Computed values

| formula | space group | case | functional | result | measured |
|---|---|---|---|---|---|
| LiCuP | P4/nmm | - | DFT-r2SCAN | E_form -0.46 eV per atom | - |
| Sm₂O₂Se | P3̄m1, trigonal | - | r²SCAN+rVV10 | atomic volume 18.4 Å³ per atom | volume = 18.36 Å³/atom (diffraction) |
| Sc2Ni2Sn | P4/mbm | (201) surface, no spin | DFT-r2SCAN | surface energy σ 1.34 J/m² | - |
| strontium zirconium titanium oxide (Sr₄Zr₃TiO₁₂) | P1̄, triclinic | (010)-oriented surface | DFT-r2SCAN | surface energy σ 1.31 J/m² | - |
| barium aluminum silicide (BaAl₂Si₂) | P3̄m1, trigonal | - | DFT-r2SCAN | E_form -0.34 eV per atom | - |
| Cu₈Cd₄Sn₃TaTe₈Se₈ | Imm2, orthorhombic | - | r²SCAN+rVV10 | bulk modulus B 57 GPa | - |
| Pr2CrN3 | Immm | - | r²SCAN+rVV10 | crystal density 7.08 g/cc; decomposition energy ΔEd (compound minus competing phases) 68 meV atom⁻¹; D(EF) 0.25 per eV per atom | - |
| SbS | P-3m1 | - | r²SCAN+D4 | E_form -0.18 eV per atom | - |
| intermetallic Nb₃Tc | P4/mmm, tetragonal | - | DFT-r2SCAN | bulk modulus B 211 GPa | - |
| platinum silver sulfide (PtAg₂S) | Cmcm, orthorhombic | (110)-oriented surface | RPBE | surface energy σ 0.28 J/m² | - |
| tantalum ruthenium silicide (Ta₁₁RuSi₂₄) | C2, monoclinic | - | DFT-r2SCAN | bulk modulus B 197 GPa | - |
| intermetallic Ni₂Rh₁₃ | P1̄, triclinic | - | DFT-r2SCAN | crystal density 11.71 g/cc; decomposition energy ΔEd (compound minus competing phases) 156 meV atom⁻¹; cohesive energy per atom 5.18 eV per atom; D(EF) 1.52 per eV per atom | - |